Simulation summary

Formula, Space group, Case, measured, Theory, Remark, Result
Mn3Al2Si3O12, Ia-3d, -, bulk modulus 178.8 GPa (Brillouin scattering), optB86b-vdW, -, K_0 167 GPa
bcc sodium, -, -, "volume 39.49 Å³/atom (293 K, diffraction)", r2SCAN+rVV10, -, mean atomic volume 37 Å3/atom
BaV6O11, No. 194, -, -, MS2, -, mean atomic volume 11 Å3/atom
Ba4Ga4SnSe12, No. 114, -, "a = 13.607, c = 6.51 Å (tetragonal)", r2SCAN+rVV10, -, length of lattice vector a 13.663 Å; c-axis lattice parameter 6.487 Å
D023 HfAl3, I4/mmm, -, -, optB88-vdW, -, mean atomic volume 17 Å3/atom
calcium magnesium orthosilicate olivine, -, -, volume 12.20 Å³/atom (diffraction), r2SCANh, -, mean atomic volume 12 Å3/atom
calcium metavanadate (CaV2O6), No. 12, -, -, BLYP, it relaxed far from the starting structure, high-frequency dielectric constant 3.73
ferruccite (sodium fluoroborate), -, -, -, DFT-HSE06, -, theoretical band gap 10.2 eV
SmScO3, Pnma, -, "a = 5.762, b = 7.967, c = 5.534 Å (diffraction, on the paper's own axes)", HSE06+D3, -, length of lattice vector a 5.721 Å; unit cell dimension b 7.881 Å; c-axis lattice parameter 5.462 Å
corundum-type Mg4Ta2O9, -, -, -, RPBE, -, theoretical min. direct gap 4.32 eV
mixed-valence perovskite CsAuCl3, -, -, volume 30.49 Å³/atom (diffraction), rVV10, -, mean atomic volume 30 Å3/atom
aluminum antimonide (AlSb), -, after r2SCAN+rVV10 structural relaxation, "cohesive energy 694 kJ/mol (zincblende, 298 K, atomization enthalpy from thermochemical data)", diffusion Monte Carlo, -, cohesion energy 3.36 eV atom⁻¹
cubic silicon diphosphide, -, -, volume 15.36 Å³/atom (diffraction), DFT-PBE, -, mean atomic volume 16 Å3/atom
Sr3Cr2O8, No. 166, -, "Sr3Cr2O8 (monoclinic, orbitally ordered, C2/c): saturation moment per atom 0.1515 μB (single crystal, in a saturating field, 1.5 K, pulsed high-field magnetisation)", HSEsol, -, magnetic moment per atom 0.2 Bohr magnetons per atom
indium(III) phosphide (InP), -, -, "shear modulus 34.3 GPa (isotropic average of measured elastic constants), Young's modulus 86 GPa, Poisson's ratio 0.36, C11 102.2 GPa (single crystal, 298 K), C12 56.1 GPa (zincblende, 300 K)", DFT-r2SCAN, -, aggregate shear modulus 34.3 GPa; effective isotropic Young modulus Y 88.3 GPa; isotropic transverse contraction ratio 0.285; elastic stiffness coefficient c11 98.1 GPa; elastic stiffness coefficient c12 53.5 GPa; elastic stiffness coefficient c13 53.5 GPa
δ′-LiAl3, No. 221, -, -, rev-vdW-DF2, -, K_0 64 GPa
Ba3Sr2Ti5O15, No. 12, -, -, B3LYP, -, high-frequency dielectric constant 5.41
NaLiHSiB3O8, No. 14, -, -, rev-vdW-DF2, -, aggregate shear modulus 36.4 GPa; effective isotropic Young modulus Y 90.3 GPa; isotropic transverse contraction ratio 0.240; elastic stiffness coefficient c11 122 GPa; elastic stiffness coefficient c12 29.8 GPa; elastic stiffness coefficient c13 14.1 GPa
stannite CCoTS, -, -, -, r2SCANh, -, theoretical min. direct gap 1.56 eV
rutile TiO2, P42/mnm, -, "formation enthalpy -912 kJ/mol, or -3.15 eV/atom (rutile, 298 K)", vdW-DF-cx, -, formation enthalpy -3.2 eV atom⁻¹
NaCl-type ytterbium monophosphide, -, -, ordered moment 0.79 μB (for Yb), DFT-HSE06, -, Yb spin moment 1.00 μB
CsTmCdTe3, No. 63, -, -, DFT (LDA), -, formation enthalpy -1.1 eV atom⁻¹
Sr2SnS3F2, Pnma, -, -, r2SCANh, -, formation enthalpy -2.5 eV atom⁻¹
Cs3Nb2AsSe11, No. 9, -, -, vdW-DF2, -, formation enthalpy -0.8 eV atom⁻¹
kyawthuite (BiSbO4), C2/c, -, "highest zone-centre phonon 783 cm⁻¹ (powder, Raman)", BLYP, without LO-TO splitting, highest-frequency Γ mode without LO–TO splitting 678 cm-1
Tl2SnS3, No. 12, -, -, vdW-DF3-opt2, -, length of lattice vector a 22.928 Å; unit cell dimension b 3.876 Å; c-axis lattice parameter 7.373 Å; unit cell parameter beta 94.12 deg
Cs2Sb, No. 62, -, "a = 15.985, b = 6.319, c = 10.995 Å (diffraction, on the paper's own axes)", DFT-PBEsol, -, length of lattice vector a 16.131 Å; unit cell dimension b 6.365 Å; c-axis lattice parameter 10.906 Å
GdFeO3, Pnma, -, -, DFT-HSE06, -, static dielectric constant 27
chalcopyrite manganese germanium diarsenide, -, -, -, PBE0, -, length of lattice vector a 5.876 Å; c-axis lattice parameter 11.077 Å
C15 HfZn2, -, -, -, MS2, -, magnetic moment per atom 0.2 Bohr magnetons per atom
magnesium aluminum oxide spinel, No. 227, -, "highest zone-centre phonon 768 cm⁻¹ (cubic spinel, single crystal, confocal Raman)", "PET-OMAD, harmonic, on a structure that the potential relaxed and DFT didn't", without LO-TO splitting, highest-frequency Γ mode without LO–TO splitting 736 cm-1
post-perovskite calcium iridate, -, -, "saturation moment per atom 0.008 μB (polycrystal, 5 K, SQUID magnetometry)", DFT-PBE, in its own antiferromagnetic order, magnetic moment per atom 0.0 Bohr magnetons per atom